CuZn2F5 in Cmcm was studied in r²SCAN, where its volume equals 12.1 A^3/atom. LiGdSn2 in P4/mmm was studied in r²SCAN, where its volume equals 23.9 A^3/atom. NdFe5Ga7 in Imm2 was studied in r²SCAN, where its volume equals 14.9 A^3/atom. Within GGA-PBEsol, β-Nb2N in P-31m is found to have a volume of 13.2 A^3/atom. Within r²SCAN+rVV10, AgCd2AlS4 in Pmn21 is found to have a volume of 23.0 A^3/atom. calcium magnesium dioxide in P-4m2 was studied in HSE, where its volume equals 14.6 A^3/atom. CsSrLaF6 in P-6 was studied in PBE0, where its volume equals 16.8 A^3/atom. As measured, BaNd2CuO5 (P4/mbm) has a volume of 14.52 Å³/atom (diffraction). BaNd2CuO5 in P4/mbm was studied in r²SCAN+U+rVV10, where its volume equals 14.5 A^3/atom. Within r²SCAN, Sc4TeS5 in C2/m is found to have a volume of 23.5 A^3/atom. Within r²SCAN+rVV10, K4Pd(PO4)2 in P-1 is found to have a volume of 16.0 A^3/atom. LiSrLaF6 in P-6 was studied in HSE, where its volume equals 13.8 A^3/atom. K2LiInF6 in Fm-3m was studied in r²SCAN, where its volume equals 13.8 A^3/atom. TaNi6In in P4/mmm was studied in r²SCAN+rVV10, where its volume equals 12.1 A^3/atom. Measurements on Pr2Ga (Pnma) find a volume of 28.10 Å³/atom (diffraction). Pr2Ga in Pnma was studied in r²SCAN+rVV10, where its volume equals 28.4 A^3/atom. In experiments on SrGe2 (P-3m1), the volume is 25.11 Å³/atom (diffraction). BaSi2-type strontium digermanide was studied in r²SCAN, where its volume equals 27.1 A^3/atom. Within r²SCAN+rVV10, Laves phase RbBi2 is found to have a volume of 36.3 A^3/atom. TlCoTe2 in P-3m1 was studied in r²SCAN+rVV10, where its volume equals 25.1 A^3/atom. Within r²SCAN, Li7W5O16 in Cm is found to have a volume of 10.6 A^3/atom. Experiment gives PtS2 (P-3m1) a volume of 18.26 Å³/atom (diffraction). PtS2 in R-3m was studied in r²SCAN+D4, where its volume equals 20.0 A^3/atom. Cd2SeS in R3m was studied in r²SCAN, where its volume equals 27.1 A^3/atom. Within r²SCAN+rVV10, CdGa2SnAs4 in I-42m is found to have a volume of 25.1 A^3/atom. Within r²SCAN, Tm4BS3 in R-3m is found to have a volume of 19.6 A^3/atom. Within r²SCAN+rVV10, SrPtGe in P213 is found to have a volume of 23.9 A^3/atom. Within r²SCAN+U, Li4Fe(As3O9)2·4H2O in P-1 is found to have a volume of 11.4 A^3/atom.